Calculated properties

formula  symmetry  case  method  remark  result  experiment
PbCdSe<sub>2</sub>  No. 160  -  revPBE  doubtful: it includes the strain energy of another functional's geometry  ΔH<sub>f</sub> -0.54 eV atom⁻¹  -
CdZnO2  P4/mmm  at 1 GPa  r²SCAN+rVV10  -  density 7.348 g/cm3; ⟨d<sub>NN</sub>⟩ 2.099 Å; avg. NN distance at the Zn site (4 neighbors) 1.968 Å  -
Si<sub>3</sub>Ge<sub>13</sub>  No. 156  -  GFN1-xTB (tight binding)  -  lowest optical phonon frequency at Γ (imaginary shown as negative) 28.39 cm^-1  -
Ta<sub>3</sub>NbO<sub>10</sub>  No. 25  -  PBEsol  -  mean atomic volume 12.3 A^3/atom  -
W<sub>4</sub>CoAl<sub>7</sub>  No. 44  -  SCAN  -  density of states within about 0.4 eV of the Fermi energy 0.608 states/eV per atom  -
LiNbO<sub>3</sub> (lithium metaniobate)  No. 62  -  PBEsol  -  relative total energy (Pm-3m phase taken as zero) -134.7 meV/atom  -
CoAu2InSn  P3m1  -  LDA (VWN)  -  calculated bandgap energy 0.00 eV  -
CdNbSb<sub>2</sub>  No. 156  -  PBE  -  calculated bandgap energy 0.00 eV  -
AgAl  R-3m  +2.4% biaxial strain in the (0001) plane  PBEsol  -  a 2.990 Å; c-axis lattice parameter 12.98 Å; density 6.683 g/cm3; ⟨d<sub>NN</sub>⟩ 2.768 Å; shortest Ag nearest-neighbour distance 2.768 Å; longest Ag bond length in the first coordination shell 2.990 Å  -
Al<sub>8</sub>P<sub>2</sub>As<sub>3</sub>Sb<sub>3</sub>  No. 156  -  HSE06  -  calculated bandgap energy 0.89 eV  -
Cr4ZnSiC2  P-6m2  -1.6% biaxial strain in the (0001) plane  PBEsol  -  mean atomic volume 10.3 A^3/atom  -
Na<sub>3</sub>PaF<sub>8</sub> (sodium octafluoroprotactinate)  No. 139  +2.4% [001] uniaxial strain  SevenNet-l3i5 (machine-learned potential)  -  E<sub>strained</sub> − E<sub>unstrained</sub> 1.972 meV/atom; uniaxial stress (tension positive) 1.874 GPa  -
CdI2-type hafnium(IV) selenide  -  (0001)-plane biaxial strain: +1.5%  r²SCAN0  -  calculated minimum direct band gap 2.927 eV  unstrained HfSe2 (1T, P-3m1): smallest direct gap = 2.02 eV (reflectivity)
SnSi<sub>3</sub>CGe<sub>3</sub>  No. 8  (100)-plane biaxial strain: +1%  GFN1-xTB (tight binding)  -  E<sub>strained</sub> − E<sub>unstrained</sub> 2.177 meV/atom; mean in-plane stress σ<sub>∥</sub> (positive = tensile) 1.687 GPa  -
Cs<sub>2</sub>O (dicesium oxide)  No. 166  -1.5% [1-100] uniaxial strain  PBE  without LO-TO splitting  highest phonon wavenumber at q = 0 (without LO–TO splitting) 276 cm^-1  -
MgZnO2  R3m  -  PET-MAD-S 1.6 (machine-learned potential)  -  mean atomic volume 11.8 A^3/atom  -